Calculated properties

Compound	Space group	System	Functional	Remark	Volume [Å³/atom]	observed
cubic CoO	Fm-3m, no. 225	-	rigid-ion Morse (force field)	not the ground state	9.5	volume 9.68 Å³/atom (diffraction)
ZrTiPd2Cu2Al2	P-4m2, no. 115	+0.75% uniaxial strain along [001]	r²SCAN-L	-	15.2	-
ScAlO3	P2_1/m, no. 11	-	r²SCAN+D3(BJ)	-	11.7	ScAlO3 (Pnma): volume 9.30 Å³/atom (293 K, diffraction)
AgSnAs	R-3m, no. 166	-	r²SCAN+rVV10	-	23.0	-
ZnTe	R3m, no. 160	-	CHGNet 0.3.0 (machine-learned potential)	-	29.7	ZnTe (F-43m): volume 28.22 Å³/atom (diffraction)
LaMgGa	P63/mmc	-	PET-OMat-S (machine-learned potential)	-	25.7	LaMgGa (P-62m): volume 25.56 Å³/atom (diffraction)
LuPt2Al2	P4/nmm	-2% uniaxial strain along [110]	PBEsol	-	17.4	-
Nb2MoSi2	P4/mbm, no. 127	-	r²SCAN	-	15.3	-
D03-ordered Fe3Al	-	-	r²SCAN	doubtful	12.1	-
TiPt2S2Se4	P-3m1, no. 164	+1% biaxial strain in the (0001) plane	GFN1-xTB (tight binding)	doubtful: it relaxed to a cell whose proportions differ from the given one's by over 8%	18.2	-
BeZnSeTe	Pmm2, no. 25	-	PET-OMAD-S (machine-learned potential)	-	22.2	-
spinel MgCo2O4	-	-	PET-OMat-S (machine-learned potential)	-	9.7	-
C6H10N22O4	P-1	-	rVV10	-	10.0	volume 10.11 Å³/atom (173 K, diffraction)
C40 TiSi2	P6222	-1% biaxial strain in the (10-10) plane	PET-MAD-S 1.6 (machine-learned potential)	-	13.6	unstrained TiSi2 (Fddd): volume 14.14 Å³/atom (diffraction)
MgLaPd	P-62m	-	r²SCAN	-	24.0	-
MgCdTeSe	P4/mmm, no. 123	-	PET-OMat-S (machine-learned potential)	-	25.3	-